Q: What does HSE06 give for Mn2TaAs2F3 (space group Cm)?
A: The computed band gap is 0.68 eV.

Task: estimate the HSE06 result for AgHgSBr (space group Pmma).
Answer: computed band gap 2.42 eV

Q: What does r²SCAN give for LaRh3ZnSi (space group P-6m2)?
A: The cell volume per atom is 16.9 Å3/atom.

Task: estimate the HSE06 result for NbSiBr$_{7}$Cl (space group C2/m, #12).
Answer: computed band gap 1.98 eV

Q: What does r²SCAN give for MnBe$_{4}$P (space group F$\bar{4}$3m, #216)?
A: The mass per unit volume is 4.05 g/cm³, the decomposition energy ΔE$_{d}$ (compound minus competing phases) is 294 meV per atom, the atomization energy per atom is 3.60 eV/atom and the DOS at E$_{F}$ is 0.19 per eV per atom.

Q: What does PBE give for BaTaO$_{2}$N (space group P3$_{1}$21, #152)?
A: The mass per unit volume is 8.52 g/cm³, the decomposition energy ΔE$_{d}$ (compound minus competing phases) is -46 meV per atom and the atomization energy per atom is 6.69 eV/atom.

Q: What does r²SCAN+rVV10 give for Cs3Ti2Cl9 (space group P63/mmc)?
A: The largest atom-resolved magnetic moment is 0.73 Bohr magnetons, the J$_{s}$ is 0.00 T and the energy gain of the FM state over the most stable alternative spin configuration is -114 meV per magnetic atom.

Task: estimate the r²SCAN+rVV10 result for SrIn$_{2}$O$_{4}$ (space group Fd$\bar{3}$m, #227).
Answer: net magnetization 0.00 Bohr magnetons per atom

Task: estimate the HSE06 result for La$_{3}$ScSe$_{6}$ (space group R$\bar{3}$c, #167).
Answer: computed band gap 1.84 eV

Task: estimate the r²SCAN result for BaC$_{4}$ (space group Cmcm, #63).
Answer: computed band gap 0.00 eV

Task: estimate the HSE06 result for RbAlF$_{4}$ (space group P4/mmm, #123).
Answer: cell volume per atom 14.3 Å3/atom
In the lab, RbAlF4 (P4/mmm) shows a volume of 14.07 Å³/atom (diffraction).

Task: estimate the PBE result for BaI$_{9}$ (space group Cm, #8).
Answer: cell volume per atom 142.8 Å3/atom

Q: What does PBEsol+DMFT at 600 K with a fixed double counting, paramagnetic give for BaCo$_{2}$Ge$_{2}$ (space group I4/mmm, #139) (double counting: fixed, kelvin: 600)?
A: The DMFT gap in the paramagnetic phase is 0.0 eV, the DMFT mass renormalization is 1.4, the Sommerfeld parameter γ per f.u. in dynamical mean-field theory (DMFT) is 12.7 mJ/(mol K²), the largest screened local moment along one axis from paramagnetic DMFT is 0.2 Bohr magnetons and the highest DMFT-calculated instantaneous local moment along the quantization axis is 1.43 Bohr magnetons.

Q: What does r²SCAN give for Y$_{2}$RuSi$_{2}$ (space group C2/m, #12)?
A: The largest atom-resolved magnetic moment is 0.09 Bohr magnetons, the J$_{s}$ is 0.03 T, the absolute spin polarisation at the Fermi level is 45 % and the energy gain of the FM state over the most stable alternative spin configuration is 6 meV per magnetic atom.

Task: estimate the PBE result for Sc$_{2}$Zr$_{2}$NbGa$_{3}$ (space group I4/m, #87).
Answer: mass per unit volume 6.15 g/cm³, atomization energy per atom 4.94 eV/atom and DOS at E$_{F}$ 1.06 per eV per atom

Q: What does r²SCAN+U give for FeVF$_{6}$ (space group Imma, #74)?
A: The formation energy is -2.89 eV/atom.

Q: What does PBEsol give for PaN$_{2}$ (space group Fddd, #70)?
A: The net magnetization is 0.00 Bohr magnetons per atom.

Q: What does PBE give for CeIr2ZnSi (space group P4/nmm)?
A: The net magnetization is 0.12 Bohr magnetons per atom.

Task: estimate the r²SCAN+U+rVV10 result for MnMoCl$_{6}$ (space group R$\bar{3}$, #148).
Answer: largest atom-resolved magnetic moment 4.46 Bohr magnetons, J$_{s}$ 0.19 T and energy gain of the FM state over the most stable alternative spin configuration -30 meV per magnetic atom

Task: estimate the r²SCAN result for EuB2O2F4 (space group C2) (remark: the magnetic order is undecided).
Answer: largest atom-resolved magnetic moment 6.77 Bohr magnetons, J$_{s}$ 0.80 T and energy gain of the FM state over the most stable alternative spin configuration 0.0 meV per magnetic atom

Task: estimate the PBE result for antiperovskite Rb3AuO (space group Pm-3m).
Answer: computed direct band gap 0.28 eV

Task: estimate the PBE result for Ca3Tm2S5 (space group R-3m) (remark: 4f levels left out).
Answer: computed band gap 0.00 eV

Task: estimate the r²SCAN result for Ta$_{4}$CAs$_{2}$N (space group P$\bar{3}$m1, #164).
Answer: cell volume per atom 14.2 Å3/atom

Q: What does r²SCAN+rVV10 give for BiInTe$_{2}$ (space group R$\bar{3}$m, #166)?
A: The net magnetization is 0.00 Bohr magnetons per atom.